How well do first-principles methods describe C10H8B2N4F4 (C2/m)?

Volume: calculated: r2SCAN+rVV10 9.38 Å³/atom | experiment: 9.80 Å³/atom (100 K, diffraction); 10.12 Å³/atom (293 K, diffraction)